crystal  space group  case  theory  remark  result  lab value
ordered Cd0.2Mg0.8O  I-4m2  (001) plane strained biaxially by -2.4%  DFT-PBEsol  -  strain energy 4.092 meV per atom; avg. in-plane stress (+ = tension) -2.192 GPa  -
Sc5AlN6  C2/m  +2% equibiaxial strain in (001), other strain components zero  DFT-PBE  -  mean nearest-neighbour distance 2.227 Å; minimum first-shell distance around N 2.194 Å; first-shell N bond distance (max.) 2.362 Å  -
BiSb3Se4Te2  Pm  (001) plane strained biaxially by +1.5%  PBE+D3  -  strain energy 3.136 meV per atom; avg. in-plane stress (+ = tension) 1.098 GPa  -
ordered AlP0.5Sb0.5  R3m  at 2 GPa  DFT (r2SCAN)  without LO-TO splitting  highest optical phonon frequency at Γ 432 cm⁻¹  -
TiSe2  -  sheet, at the lattice parameters of TiS2  HSEsol  -  VBM depth below vacuum 6.13 eV  -
IrPdNiSi6  Imm2  -  PET-OMat-S (machine-learned potential)  -  E_f -0.36 eV/atom  -
RbTi2PCl6  P4/mmm  -  PET-OMat-S (machine-learned potential)  -  bulk modulus 36 GPa  -
KSrHfBiO6  F-43m  (001) plane strained biaxially by +2.25%  HSE06@PBE  -  calculated electronic band gap 2.92 eV  -
ordered Sn0.25Ge0.25Si0.5O2  C2  (100) plane strained biaxially by +1.2%  DFT (LDA)  doubtful: it relaxed to a cell whose proportions differ from the given one's by over 8%  calculated electronic band gap 3.04 eV  -
ordered Si0.5Sn0.5  P63mc  -  PET-MAD-S 1.6 (machine-learned potential)  -  polycrystalline shear modulus in the Voigt-Reuss-Hill approximation 29.79 GPa; E_VRH 76.46 GPa; structural energy difference relative to the P3m1 form 39.12 meV per atom; Poisson's ratio (Hill) 0.284; estimated Vickers hardness (empirical correlation) 4.498 GPa; aggregate compressional wave velocity V_P 4.708 km/s  -
Fe3CoNi8  Pmmm  -  PET-OMat-S (machine-learned potential)  without LO-TO splitting  highest optical phonon frequency at Γ 279 cm⁻¹  -
ScRh6C2S2  Pm  -  PET-OMAD-S (machine-learned potential)  without LO-TO splitting  highest optical phonon frequency at Γ 703 cm⁻¹  -
Ba2BiTaO6  P4/mmm  at 5 GPa  DFT (r2SCAN)  doubtful  density of states within about 0.2 eV of the Fermi energy 0.099 states/eV per atom  -
ordered W0.5Mo0.5N  Pmm2  -  SevenNet-0 (machine-learned potential)  -  lowest Γ-point phonon frequency excluding acoustic modes (imaginary reported as negative) 75.85 cm⁻¹  -
ordered Sn0.5Si0.5O2  P21  (010) plane strained biaxially by -1%  DFT-PBEsol  -  calculated electronic band gap 2.43 eV  -
Mg3Ag4In  R-3m  +1% equibiaxial strain in (0001), other strain components zero  DFT-PBEsol  -  calculated electronic band gap 0.00 eV  -
Tl2VO2F  C2/m  -  PBE+U  -  max. atomic spin moment m_s 1.880 Bohr magnetons  -
Zn3SiO5  P4/nmm  -  rigid-ion Morse (force field)  -  mean atomic volume 10.4 Å³/atom  -
ordered CdS0.5Se0.5  P3m1  -  PET-OMat-S (machine-learned potential)  -  elastic constant C44 14.30 GPa; Poisson's ratio (Hill) 0.351; aggregate compressional wave velocity V_P 3.751 km/s; transverse elastic wave velocity in the polycrystal 1.798 km/s; Debye temperature from elastic constants 198.2 K  -
K2MgO2  Immm  -  DFT-PBE  without LO-TO splitting  highest optical phonon frequency at Γ 482 cm⁻¹  -
In2BAlN4  I-4  (001) plane strained biaxially by +1%  DFT-PBEsol  -  strain perpendicular to the (001) plane -1.271 %  -
PbZnS2  P3m1  -  DFT-PBEsol  -  mean atomic volume 20.4 Å³/atom  -
NaGe3P3  Pmc21  (001) plane strained biaxially by -3%  DFT-PBE  -  mean atomic volume 22.7 Å³/atom  unstrained NaGe3P3 (Pmc21): volume 22.51 Å³/atom (93 K, diffraction)
MnGeN2  P3m1  +1% biaxial strain in the (0001) plane  DFT-PBEsol  not the ground state  total magnetic moment per atom 0.62 Bohr magnetons per atom  -
Sr2ZrSnO6  I4/m  -  SevenNet-0 (machine-learned potential)  -  lowest Γ-point phonon frequency excluding acoustic modes (imaginary reported as negative) -84.35 cm⁻¹  -
RuPt  R-3m  -0.5% biaxial strain in the (0001) plane  DFT-PBEsol  -  mean atomic volume 14.1 Å³/atom  -
Ba2As2O5  P21/c  -  SevenNet-l3i5 (machine-learned potential)  -  mean atomic volume 18.7 Å³/atom  -
Hf3P2Se2S  Amm2  at 6 GPa  DFT-PBE  -  first-shell Se bond distance (max.) 2.592 Å; volumetric change -5.677 %  -
cooperite (PtS)  -  -  DFT-PBEsol  -  E_f -0.47 eV/atom  formation enthalpy -82 kJ/mol (tetragonal)
In3Ga2AlAs6  P-4m2  uniaxially strained by +2.4% along [100]  PET-OMAD-S+D3(BJ) (machine-learned potential)  -  strain energy 3.511 meV per atom; axial stress under uniaxial loading (tensile positive) 1.869 GPa  -
SrPbHf2O6  Pmm2  -  DFT-PBE  -  lattice parameter along the a axis 4.141 Å; lattice constant b 8.300 Å; lattice constant c 4.185 Å; theoretical density 8.634 g cm⁻³; mean nearest-neighbour distance 2.168 Å; minimum first-shell distance around Sr 2.744 Å  -
GaBNP  R3m  -  PBE+D3(BJ)  -  mean atomic volume 11.7 Å³/atom  -